Computed values

We ran DFT-HSE06 on HgIn4As4S (R3m) (with the lattice vectors of HgIn4P4S) and found that its calculated band gap is 0.66 eV.
When KAgF2 (R-3m) is calculated with DFT-PBEsol, the calculated band gap is 2.58 eV.
When MgLa2SiO6 (I4/m) (ε_biax = -1.2% in the (001) plane) is calculated with mBEEF, the calculated band gap is 4.04 eV.
When BaLaPt4 (F-43m) is calculated with DFT-HSE06, the calculated band gap is 0.00 eV.
When PtAg3 (Pm-3m) is calculated with HISS, the calculated band gap is 0.00 eV.
We ran r²SCAN+rVV10 on NiAs-type TiAs (at a pressure of 4 GPa) and found that its calculated band gap is 0.00 eV.
When La2PdIrIn4 (Amm2) is calculated with DFT-HSE06, the calculated band gap is 0.00 eV.
We ran HISS+SOC on RuIrCu (P4/nmm) and found that its calculated band gap is 0.00 eV.
When MoW2AlN4 (P3m1) is calculated with mBEEF, the calculated band gap is 0.00 eV.
We ran DFT-HSE06 on TiNb2Sb (Ama2) and found that its calculated band gap is 0.00 eV.
We ran DFT-r2SCAN on C15 Laves phase TaV2 (ε_biax = +0.8% in the (111) plane) and found that its calculated band gap is 0.00 eV. When unstrained TaV2 (C-15, Fd-3m) is measured, the band gap is 0 eV (a metal, no gap).
We ran evGW0@PBEsol on hexagonal MoTe2 (+1.5% [1-100]/[0001] shear strain) and found that its calculated band gap is 0.98 eV. As measured, unstrained MoTe2 (2H, P63/mmc) has a band gap of 0.88 eV (300 K, infrared measurement at ambient conditions).
When wurtzite GaP (P63mc) (+3.6% biaxial (10-10) strain at constant perpendicular cell length) is calculated with SCAN0, the calculated band gap is 2.66 eV. Measurements on GaP (P63mc) find a band gap of 2.19 eV (nanostructure, film, 10 K, photoluminescence excitation).
When YAuC2 (Amm2) is calculated with DFT-HSE06, the calculated band gap is 0.00 eV.
We ran B3PW91 on ordered GeS0.5Te0.5 (Cm) and found that its calculated band gap is 1.32 eV.
When AlZr4InC2 (P-6m2) (with the lattice vectors of MgZr4InC2) is calculated with DFT-HSE06, the calculated band gap is 0.00 eV.
When Pb4CGe3 (P-4m2) (ε_biax = +3% in the (001) plane) is calculated with HSEsol, the calculated band gap is 0.00 eV.
We ran WC on FrRb3Br4 (Cmmm) and found that its calculated band gap is 4.04 eV.
We ran DFT-HSE06 on BaSr2ZrAl2O9 (P-3m1) (ε_biax = +0.5% in the (0001) plane) and found that its calculated band gap is 0.00 eV.
When Ge3N4 (I-43d) is calculated with GLLB-SC, the calculated band gap is 3.27 eV.
When CoInSn4 (P4/mmm) is calculated with DFT-r2SCAN, the calculated band gap is 0.00 eV.
We ran DFT-r2SCAN on Zr6Ti4CuAg (I4/mmm) and found that its calculated band gap is 0.00 eV.
When Cu (Fm-3m) (ε_biax = +1.5% in the (110) plane) is calculated with DFT-HSE06, the calculated band gap is 0.00 eV. In the lab, unstrained Cu (Fm-3m) shows a band gap of 0 eV (a metal, no gap).
When SrClBr (R-3m) (with the lattice vectors of BaClBr) is calculated with DD-RSH-CAM, the calculated band gap is 7.30 eV.